Computed values

Calculations on hexagonal RhScAs(10$\bar{1}$0) surface in P$\bar{6}$2m, hexagonal (outermost layer Sc, subsurface As) with r²SCAN yield a mean of the two principal surface stresses (tension positive) of 3.1 N/m. With HSE06, we obtain for B on C's site next to interstitial H in 3C-SiC in F-43m a pairing energy ((B$_{C}$–H$_{i}$)$^{+1}$ from B$_{C}^{0}$ + H$_{i}^{+1}$, positive = bound) of 1.03 eV and a pairing energy ((B$_{C}$–H$_{i}$)$^{0}$ from B$_{C}^{-1}$ + H$_{i}^{+1}$, positive = bound) of 1.68 eV. With r²SCAN, we obtain for orthorhombic rhodium germanide(101) surface (outermost layer Ge, subsurface Ge and 2 Rh) a surface energy per unit area of 1.56 J m-2. Calculations on the Vac$_{Al}$-H$_{i}$ complex in rhombohedral lanthanum aluminate with r²SCAN (remark: the host may rearrange around v_Al–H_i(0); the host may rearrange around v_Al(-1)) yield a pairing energy ((Vac$_{Al}$–H$_{i}$)$^{0}$ from Vac$_{Al}^{-1}$ + H$_{i}^{+1}$, positive = bound) of 2.12 eV. With r²SCAN with HSE06 band edges, we obtain for the F$_{O}$ defect in tetragonal HgNa$_{2}$O$_{2}$ in I4/mmm, tetragonal (in the growth limit that most favours this defect) a formation energy with the Fermi level at midgap of 1.53 eV. Calculations on monoclinic TiAu$_{2}$Te$_{3}$(20$\bar{1}$) surface in C2/m, monoclinic (outermost layer Te, subsurface Te and TiTe) with r²SCAN+rVV10 yield a mean of the two principal surface stresses (tension positive) of 0.8 N/m. With r²SCAN, we obtain for Nb7P4 in C2/m a cell volume per atom of 15.8 Å³/atom. As measured, it has a volume of 15.65 Å³/atom (diffraction). With r²SCAN+rVV10 with HSE06 band edges, we obtain for the Hf$_{Ag}$ defect in monoclinic HfAgCsTe$_{3}$ in P2$_{1}$/m, monoclinic a number of unpaired electrons per defect of charge +2 of 1, a number of unpaired electrons per defect of charge +1 of 2 and a number of unpaired electrons per defect of charge 0 of 1. Calculations on interstitial silicon (Si$_{i}$) diffusion in hexagonal boron nitride (doubly positive) with HSE06 yield a migration energy in the (0 0 1) plane of 0.54 eV. Calculations on the Li$_{Sr}$ defect in tetragonal AgSrSF in P4/nmm, tetragonal with r²SCAN with HSE06 band edges (remark: The perfect crystal gains by a distortion that a defect or a carrier set off in another calculation, so it is probably unstable at 0 K, and these numbers are for the undistorted form) yield a transition level ε(-1/0) measured from the VBM of 0.05 eV and a transition level ε(-1/0) measured down from the CBM of 2.27 eV. Calculations on Zn vacancy in chalcopyrite ZnSiP2 in I-42d (in the growth that favours it most) with r²SCAN with HSE06 band edges yield a defect formation energy of the -1 charge state for E$_{F}$ at the valence band edge of 2.99 eV and a defect formation energy of the -2 charge state for E$_{F}$ at the valence band edge of 3.76 eV. Calculations on the Vac$_{Mg}^{0}$ defect in zinc blende magnesium selenide in F$\bar{4}$3m, cubic (Mg-rich) with r²SCAN+rVV10 yield an E$_{f}$ of 5.90 eV.